| Formula | Symmetry | Case | Method | Remark | Result | experiment |
|---|---|---|---|---|---|---|
| C4H4Cl2HgN2O | P21/c, #14 | at 3 gigapascals | r2SCAN+D3(BJ) | - | electron effective mass 1.62 m_e | - |
| Mg6LaSc | P4/mmm, #123 | - | PET-OMAD-S (machine-learned potential) | - | elastic constant C44 34.61 GPa; Poisson's ratio (Hill average) 0.275; longitudinal speed of sound in a polycrystal 4.746 km/s; transverse speed of sound in a polycrystal 2.645 km/s; elastic Debye temperature 303.5 K | - |
| RhPtAgAl | F-43m, #216 | at 10 gigapascals | PET-MAD-S 1.6 (machine-learned potential) | - | volume 14.4 Å³/atom | - |
| MoMnFeAl | F-43m, #216 | - | HSE06 | - | formation energy 0.42 eV/atom | - |
| Au2NiSn | R3m, #160 | - | HISS | - | volume 18.1 Å³/atom | - |
| LiAlSe2 | R3m, #160 | - | vdW-DF-cx | - | electron effective mass 0.18 m_e | - |
| RhPt3 | Pm-3m | +1.2% biaxial strain in the (001) plane | PET-OMat-S (machine-learned potential) | - | energy relative to the unstrained cell 2.795 meV/atom; mean in-plane stress, positive in tension 2.361 GPa | - |
| Y2Zn2Tl | P4/mbm | - | PET-OMAD-S (machine-learned potential) | - | formation energy -0.41 eV/atom | - |
| Ce2HfO6 | P-3m1, #164 | - | r2SCAN | - | lattice constant a 3.767 Å; lattice constant c 9.115 Å; density 8.224 g/cm³; mean distance to the nearest neighbour 2.238 Å; shortest distance from O to its first shell of neighbours 2.115 Å; longest distance from O to its first shell of neighbours 2.722 Å | - |
| SrAlB2O6 | R-3, #148 | - | MACE-MPA-0 (machine-learned potential) | - | shear modulus (Hill average) 36.93 GPa; Young's modulus (Hill average) 98.30 GPa; elastic constant C11 206.5 GPa; elastic constant C12 80.37 GPa; elastic constant C13 62.80 GPa; elastic constant C33 104.7 GPa | - |
| Ga6AsP5 | C222 | +0.8% uniaxial strain along [010] | GLLB-SC | - | calculated band gap 2.38 eV | - |
| InPSTe2 | Imm2, #44 | - | r2SCAN | - | volume 28.0 Å³/atom | - |
| CaCoNiGa2 | P42/mmc, #131 | keeping the CaCoNiSi2 lattice | WC | - | density of states within about 0.2 eV of the Fermi level 0.526 states/eV per atom | - |
| fcc Mo | - | - | r2SCAN | - | calculated band gap 0.00 eV | Mo (Im-3m): band gap = 0 eV (a metal, no gap) |
| tetragonal CHN | I4mm, #107 | at 4 gigapascals | HSE06+D3 | - | volume 10.3 Å³/atom | - |
| Co9AgSn2 | P-3m1, #164 | - | MACE-MPA-0 (machine-learned potential) | - | bulk modulus 173 GPa | - |
| MgCuO2 | I4mm, #107 | - | LDA | without LO-TO splitting | highest zone-center phonon 694 cm-1 | - |
| Bi2Si3O9 | P63/m, #176 | uniaxial strain ε = +2.4% along [1-100] | PET-OMAD-S (machine-learned potential) | - | volume 13.9 Å³/atom | - |
| Co5Ni3 | I-4m2, #119 | - | HSEsol | - | density of states within about 0.2 eV of the Fermi level 0.346 states/eV per atom; spin polarisation near the Fermi level -46.50 %; largest spin moment on one atom 2.068 μB | - |
| Ni4Cd3Al | I4/mmm, #139 | - | MACE-MPA-0 (machine-learned potential) | - | shear modulus (Hill average) 33.92 GPa; Young's modulus (Hill average) 92.76 GPa; elastic constant C11 187.9 GPa; elastic constant C12 49.04 GPa; elastic constant C13 110.6 GPa; elastic constant C33 133.6 GPa | - |
| ordered RhIn0.25Al0.75 | P4/mmm, #123 | biaxially strained by -3% in the (001) plane | LDA | - | density of states within about 0.2 eV of the Fermi level 0.279 states/eV per atom | - |
| Heusler TiCo2Al | - | uniaxial strain ε = +2% along [001] | LDA | - | density of states within about 0.2 eV of the Fermi level 0.859 states/eV per atom; mean Fermi velocity 2.424 10⁵ m/s; largest spin moment on one atom 0.000 μB | unstrained TiCo2Al (Fm-3m): ordered moment = 0.35 μB (for Co) |
| bcc Nb | - | uniaxial strain ε = -2% along [001] | WC | - | density of states within about 0.2 eV of the Fermi level 1.570 states/eV per atom; mean Fermi velocity 5.414 10⁵ m/s | - |
| Ti4IrNi3 | R-3m, #166 | biaxially strained by -0.8% in the (0001) plane | r2SCAN | - | lattice constant a 4.227 Å; lattice constant c 21.18 Å; density 8.508 g/cm³; mean distance to the nearest neighbour 2.549 Å; shortest distance from Ir to its first shell of neighbours 2.631 Å; longest distance from Ir to its first shell of neighbours 2.919 Å | - |